Computed values

r2SCAN+rVV10 predicts that MgS2Zn (No. 156) (2:2 superlattice) has an average electron effective mass of 0.23 mₑ.

RPA@r2SCAN gives ferroelectric LiTaO3 (R3c) a formation energy of -2.9 eV atom⁻¹. Experimentally, it has a formation enthalpy of -1416 kJ/mol (rhombohedral, powder, 298 K, oxide melt solution calorimetry with thermochemical cycle).

r²SCAN predicts that eta carbide (CFe2) has a net magnetization of 1.2 Bohr magnetons per atom. Measurements on CFe2 (ε) find a saturation moment per atom of 1.15 μB.

GGA-PBEsol gives AuInGeS4 (I-4) a density of 5.500 g/cm^3, a mean nearest-neighbor separation of 2.312 Å, an a-axis length of 5.410 Å, a lattice parameter c of 10.57 Å and a mean bond length at the S site for 3-fold coordination of 2.403 Å.